DFT results

| Crystal | Space group | Functional | Bulk modulus [GPa] | measured |
|---|---|---|---|---|
| RuCo6 | #166 | DFT-PBEsol | 247 | - |
| V | Im-3m | PET-OMat-S (machine-learned potential) | 166 | bulk modulus = 158.9 GPa (X-ray diffraction in a diamond anvil cell) |